Q: What does r2SCAN meta-GGA give for RaSc2F8 [C2/m]?
A: The volume is 13 Å³ per atom.

Q: What does HSE06+D3 give for C1 Mg1 N2 [R-3m]?
A: The volume is 11 Å³ per atom.

Task: estimate the r2SCAN+U result for F12 Fe3 K4 [R-3m].
Answer: volume 14 Å³ per atom
Measurements on it find a volume of 14.18 Å³/atom (296 K, diffraction).

Task: estimate the HSEsol result for kesterite Ag2ZnGeS4 [I-4].
Answer: volume 21 Å³ per atom

Task: estimate the HSE06 hybrid DFT result for O5 Sc2 Ti1 [Cmc21].
Answer: volume 12 Å³ per atom

Task: estimate the r2SCAN meta-GGA result for B2 Ni3 Pt2 [C2/m].
Answer: volume 10 Å³ per atom

Q: What does r2SCAN+D4 give for ordered GaSe0.5S0.5 [P-3m1]?
A: The volume is 23 Å³ per atom.

Q: What does r2SCAN meta-GGA give for SrCr2O4 [Pmmn]?
A: The volume is 12 Å³ per atom.
In the lab, it shows a volume of 12.51 Å³/atom (diffraction).

Task: estimate the r2SCAN+rVV10 result for Cl1 Dy1 O3 Sn1 [C2/m].
Answer: volume 16 Å³ per atom

Q: What does r2SCAN+rVV10 give for As4 Sc5 Te1 [Immm]?
A: The volume is 21 Å³ per atom.

Q: What does r2SCAN meta-GGA give for Ba1 Ca1 Pd1 [P21/c]?
A: The volume is 34 Å³ per atom.

Task: estimate the HSE06 hybrid DFT result for Nb5 O17 Sr5 [Pnnm].
Answer: volume 14 Å³ per atom
In the lab, Nb5 O17 Sr5 (Pnnm) shows a volume of 13.62 Å³/atom (295 K, diffraction).

Q: What does r2SCAN+rVV10 give for Cs2 S7 Sb4 [C2/c]?
A: The volume is 30 Å³ per atom.

Q: What does r2SCAN meta-GGA give for Hf1 Zn4 [Imma]?
A: The volume is 16 Å³ per atom.

Q: What does r2SCAN+rVV10 give for Mo1 Nb1 Zr1 [P4/nmm]?
A: The volume is 19 Å³ per atom.

Task: estimate the r2SCAN meta-GGA result for Ga4 La1 Rh1 [Pmma].
Answer: volume 19 Å³ per atom

Task: estimate the r2SCAN+rVV10 result for Ge1 O4 Th1 [I41/a].
Answer: volume 13 Å³ per atom
Measurements on Ge1 O4 Th1 (I41/amd) find a volume of 14.24 Å³/atom (diffraction).

Q: What does r2SCAN meta-GGA give for Al3 C1 Ti3 [Fd-3m]?
A: The volume is 14 Å³ per atom.

Task: estimate the r2SCAN meta-GGA result for Bi1 Ca2 Pd2 [P4/mbm].
Answer: volume 23 Å³ per atom

Q: What does r2SCAN+rVV10 give for Sn5Te6 [R-3m]?
A: The volume is 32 Å³ per atom.

Q: What does r2SCAN meta-GGA give for hexagonal YGaO3 [P63cm]?
A: The volume is 12 Å³ per atom.

Task: estimate the r2SCAN+rVV10 result for As1 Sc2 Se1 [P63/mmc].
Answer: volume 20 Å³ per atom

Q: What does r2SCAN+rVV10 give for La6Ge2AsTe3 [C2/m]?
A: The volume is 32 Å³ per atom.

Q: What does r2SCAN meta-GGA give for pyrochlore La2Hf2O7?
A: The volume is 14 Å³ per atom.